Computed values

At the PBEsol+D3(BJ) level, AlAs₂GaIn₂P₂ (Cmm2, No. 35) shows an atomic volume of 23.4 Å3/atom. According to PBE+D3(BJ), NbSnS4 (P2/m) has an atomic volume of 21.0 Å3/atom. At the PBE level, GeIr₂Si (P2₁, No. 4) shows an atomic volume of 14.3 Å3/atom. According to PBEsol, BIn₂N₃ (Cmc2₁, No. 36) has an atomic volume of 11.3 Å3/atom. At the PBE+D3(BJ)+SOC level, Al₆In₂S₃Se₃Te₂ (P3m1, No. 156) shows an atomic volume of 25.9 Å3/atom. At the PBEsol level, In4Y2ScAlN8 (P3m1) shows an atomic volume of 15.2 Å3/atom. According to PBE, Hf6ZrTiN8 (Cm) has an atomic volume of 11.6 Å3/atom. At the PBEsol level, TaW5Nb2C6 (Pm) shows an atomic volume of 11.4 Å3/atom. In the lab, O3SrTi (Pm-3m) shows a volume of 11.91 Å³/atom (diffraction). At the PBEsol level, O₃SrTi (R3m, No. 160) shows an atomic volume of 11.9 Å3/atom. According to r²SCAN, Y4Pt4SnGe3 (P-43m) has an atomic volume of 22.6 Å3/atom. As measured, Pt5Sr (P6/mmm) has a volume of 18.35 Å³/atom (diffraction). At the rSCAN level, CaCu5-type Pt₅Sr shows an atomic volume of 18.7 Å3/atom. According to PBE, Ta2Nb4N3 (C2/m) has an atomic volume of 13.5 Å3/atom. At the LDA level, Br₆CsRbSn (F4̄3m, No. 216) shows an atomic volume of 31.8 Å3/atom. According to rigid-ion Morse (force field), GeO₈SiSn₂ (Imm2, No. 44) has an atomic volume of 10.4 Å3/atom. In experiments on O3Y2 (Ia-3), the volume is 14.87 Å³/atom (diffraction). At the PET-MAD-S 1.6 (machine-learned potential) level, O₃Y₂ (Pbcn, No. 60) shows an atomic volume of 14.1 Å3/atom. According to Stillinger-Weber (force field), Hg3SeTe2 (P3m1) has an atomic volume of 31.8 Å3/atom.